Computed values

1. HfNb₃N₄ (space group P6̄m2, No. 187), -2.25% (101̄0) biaxial strain, out-of-plane dimension fixed: DFT-PBEsol density of states within about 0.2 eV of the Fermi level 0.182 states/eV per atom, mean in-plane stress, positive in tension -20.11 GPa
2. tungsten disulphide (space group P6₃/mmc, No. 194), (0001) plane strained biaxially by -2.4%: PET-MAD-S 1.6+D3(BJ) (machine-learned potential) (remark: without LO-TO splitting) highest zone-center phonon frequency 427 cm-1; vs measured: WS2 (P63/mmc): highest zone-centre phonon = 438 cm⁻¹ (at 300 K, by infrared reflectance, on a pressed pellet)
3. InGaN₂ (space group P4̄m2, No. 115): DFT-PBEsol (remark: without LO-TO splitting) highest zone-center phonon frequency 612 cm-1
4. Ga₂BiSb₃Te₉, freestanding sheet, at the lattice parameters of InGa₂Sb₃Te₉: DFT-PBEsol mean distance to the nearest neighbour 2.887 Å, height between the outermost atoms 7.193 Å, mean distance from the Bi site to its 6 nearest neighbours 3.080 Å
5. BAl₃Sb₄ (space group Pmm2, No. 25), pressurized to 4.5 GPa: DFT-PBEsol lattice constant a 3.457 Å, lattice constant b 5.344 Å, lattice constant c 9.522 Å, density 5.464 g/cm³, mean distance to the nearest neighbour 2.508 Å, shortest distance from Sb to its first shell of neighbours 2.251 Å
6. YAgZnP₂ (space group P3m1, No. 156): DFT-PBEsol lowest optical phonon at the zone centre (negative if imaginary) 81.05 cm⁻¹
7. PtCu (space group Pm3̄m, No. 221): DFT-PBEsol volume 13.2 Å³/atom
8. magnesium metatitanate (space group R3c, No. 161), at the lattice parameters of MgSiO₃: DFT-r2SCAN mean distance to the nearest neighbour 1.812 Å, mean distance from the Ti site to its 6 nearest neighbours 1.890 Å
9. CuO₄I (space group I4̄2m, No. 121): PBE+D3(BJ) (remark: doubtful) formation energy -0.19 eV/atom
10. MnFeNi6 (space group P4/mmm), +2% uniaxial strain along [001]: MEAM (force field) volume 11.3 Å³/atom
11. InGaAlP₃ (space group P3m1, No. 156), (0001) plane strained biaxially by +1%: DFT-PBE (remark: doubtful: it includes the strain energy of another functional's geometry) energy relative to the unstrained cell -5.308 meV/atom
12. Cu₂H₂OS (space group Pm, No. 6), (001) plane strained biaxially by +1.6%: MACE-MPA-0 (machine-learned potential) lowest optical phonon at the zone centre (negative if imaginary) 82.70 cm⁻¹
13. Hf2ZrSnS8 (space group I-42m): SevenNet-0+D3(BJ) (machine-learned potential) lowest optical phonon at the zone centre (negative if imaginary) 34.50 cm⁻¹
14. Ba4TlCdSn2 (space group R-3m): DFT-PBE calculated band gap 0.00 eV
15. PtNi3Ge4 (space group R3): PET-OMat-S (machine-learned potential) formation energy -0.17 eV/atom
16. TiCoSi (space group P6̄2m, No. 189), +0.75% [0001] uniaxial strain: optB88-vdW density of states within about 0.2 eV of the Fermi level 0.710 states/eV per atom
17. orthorhombic vanadium(V) oxide (space group Pmmn, No. 59): r²SCAN+D3(BJ)-ATM calculated band gap 2.13 eV; vs measured: band gap = 2.1 eV
18. Hg6ZnSeTe6 (space group R3m), -1% biaxial strain in the (0001) plane: PET-OMAD-S (machine-learned potential) energy relative to the unstrained cell 1.476 meV/atom, mean in-plane stress, positive in tension -0.715 GPa
19. MgZnO2 (space group Cm), -1% biaxial strain in the (010) plane: DFT-PBEsol volume 11.7 Å³/atom
20. In₅GaTe₆, freestanding sheet: HSE06@PBE ionization energy 5.80 eV
21. Mg2ZnCl6 (space group C2/m), +2% biaxial strain in the (100) plane, other dimensions held: PBE+D3(BJ) lowest optical phonon at the zone centre (negative if imaginary) 78.77 cm⁻¹, mean electronic relative permittivity 3.017, long-wavelength refractive index (mean over directions) 1.737
22. GeSi₂N₄ (space group Pm, No. 6), +0.5% [100] uniaxial strain: GFN1-xTB (tight binding) calculated smallest direct gap 4.142 eV
23. LiPbTiH₆ (space group P4₂/mmc, No. 131): DFT-PBE density 4.286 g/cm³, mean distance to the nearest neighbour 1.910 Å, lattice constant a 5.345 Å, lattice constant c 7.271 Å
24. fresnoite (Ba₂TiSi₂O₈), (001) plane strained biaxially by +1.5%: DFT-r2SCAN (remark: doubtful) hole mass (harmonic mean over directions) 2.613 m_e